According to r²SCAN, vanadium dioxide in Pnma has a largest local magnetic moment (spin contribution) of 1.095 Bohr magnetons. At the LAK level, Ta$_{Ti}$ in Ti$_{2}$SiGeO$_{8}$ in Immm (on 1 of 6 sublattice sites) shows a largest local magnetic moment (spin contribution) of 0.273 Bohr magnetons. According to GGA-PBEsol, Ga$_{Ge}$ in α-quartz germanium dioxide in P3$_{1}$21 (16.7% Ga substitution) (remark: doubtful: this method may have relaxed the cell to another structure than the given one) has a largest local magnetic moment (spin contribution) of 0.195 Bohr magnetons. At the GGA-PBEsol level, neutral V$_{Al}$ (site 1 of 3) in GaAl$_{3}$O$_{6}$ in R3 (40-atom supercell) shows a largest local magnetic moment (spin contribution) of 0.345 Bohr magnetons. At the HSEsol level, Co3ZnF8 in P2/m shows a largest local magnetic moment (spin contribution) of 2.795 Bohr magnetons. According to r²SCAN, LiCrSi$_{2}$O$_{6}$ in C2/c has a largest local magnetic moment (spin contribution) of 2.387 Bohr magnetons. Measurements on LiCrSi2O6 (P21/c) find an ordered moment of 2.06 μB (for Cr, by neutron diffraction). According to r²SCAN, a BaCuF$_{4}$(010) slab in Cmc2$_{1}$ (21.4 Å thick layer) has a largest local magnetic moment (spin contribution) of 0.796 Bohr magnetons. According to AM05, MnZn$_{4}$Se$_{5}$ in R3m has a largest local magnetic moment (spin contribution) of 4.634 Bohr magnetons. According to GGA-PBE, Y4Ta2Nb2O15N in P1 has a largest local magnetic moment (spin contribution) of 0.480 Bohr magnetons. According to HSE, L10 NiFe in P4/mmm has a largest local magnetic moment (spin contribution) of 3.186 Bohr magnetons. In experiments on Fe0.5Ni0.5 (alloy, Fm-3m), the ordered moment is 2.54 μB (single crystal, for Fe, 300 K, disordered, neutron scattering). At the GGA-PBEsol level, a NaCrSe$_{2}$(11$\bar{2}$0) slab in R$\bar{3}$m (3.7 Å thick layer) shows a largest local magnetic moment (spin contribution) of 2.713 Bohr magnetons. According to GGA-PBE, B$_{C}$ (next to 1 Si and 3 Ti) in TiSiC$_{2}$ in R3m (on 1 of 14 sublattice sites) has a largest local magnetic moment (spin contribution) of 0.427 Bohr magnetons.